First-principles data

We ran r2SCAN on Ni₆GaSi (space group P4/mmm) and found that its calculated VBM–CBM gap is 0.00 eV.
When Cu3Ge5P6 (space group I-43m) is calculated with HSE06, the calculated VBM–CBM gap is 1.12 eV.
We ran HSEsol on K8Ba8Nb8TeS31 (space group Pm) and found that its calculated VBM–CBM gap is 2.88 eV.
We ran HSE06 on K₂TaNbO₆ (space group Pm) (NSP calculation) and found that its calculated VBM–CBM gap is 3.71 eV. When KTa0.5Nb0.5O3 (alloy) is measured, the band gap is 3.6 eV.
We ran HSE06 on LiCuP₂O₆ (space group C2/c) and found that its calculated VBM–CBM gap is 3.91 eV.
When HfTa₂O₇ (space group C2/c) is calculated with HSE06, the calculated VBM–CBM gap is 4.92 eV.
We ran r2SCAN on Ba₃Ge₂S₂ (space group P2/c) and found that its calculated VBM–CBM gap is 0.24 eV.
We ran r2SCAN+rVV10 on chalcopyrite silver aluminum selenide and found that its calculated VBM–CBM gap is 1.77 eV. In the lab, it shows a band gap of 2.7 eV (powder, diffuse reflectance).
When PbHfGe₄O₁₂ (space group C2/m) is calculated with HSE06, the calculated VBM–CBM gap is 2.91 eV.
When Na3LiSi3B9 (space group R-3m) is calculated with r2SCAN+rVV10, the calculated VBM–CBM gap is 1.52 eV.
When Pb4MgO5 (space group I-4) is calculated with r2SCAN+rVV10, the calculated VBM–CBM gap is 0.54 eV.
We ran HSE06 on Ag₂CdGeS₄ (space group Pna2₁) and found that its calculated VBM–CBM gap is 2.02 eV. Measurements on Ag2CdGeS4 (Pna21) find a band gap of 2.32 eV (UV/vis/NIR diffuse reflectance).
We ran HSE06 on Ru₃GaAs₂ (space group Pnma) and found that its calculated VBM–CBM gap is 0.00 eV.
We ran HSE06 on Mg₂RhHfTaO₈ (space group C2) and found that its calculated VBM–CBM gap is 3.95 eV.
We ran HSE06 on GdCu₈Cd₃AlSn₃Se₄S₁₂ (space group Pm) and found that its calculated VBM–CBM gap is 1.06 eV.
When PdAl2 (space group R3) (no spin) is calculated with r2SCAN, the calculated VBM–CBM gap is 0.00 eV.
When Cs₂HgCd₂Te₄ (space group Ibam) is calculated with G0W0 with spin-orbit coupling, the calculated VBM–CBM gap is 2.33 eV.
When LiY₂FeO₆ (space group P2₁/c) is calculated with HSE06, the calculated VBM–CBM gap is 2.83 eV.
When MgSnI₄ (space group P2₁/m) is calculated with r2SCAN, the calculated VBM–CBM gap is 2.65 eV.
When NiMnF8 (space group P2/c) is calculated with HSE06, the calculated VBM–CBM gap is 3.03 eV.
When CsCa₈Ga₉Ta₂WSi₆O₄₂ (space group C2) is calculated with r2SCANh, the calculated VBM–CBM gap is 4.59 eV.
We ran HSE06 on Ca2BiAt (space group P63/mmc) and found that its calculated VBM–CBM gap is 1.24 eV.
We ran HSE06 on Y7TcSi8O28 (space group P1) and found that its calculated VBM–CBM gap is 2.96 eV.
We ran HSE06 on Ti₁₆Ge₈O₄₇Se (space group P1) and found that its calculated VBM–CBM gap is 4.26 eV.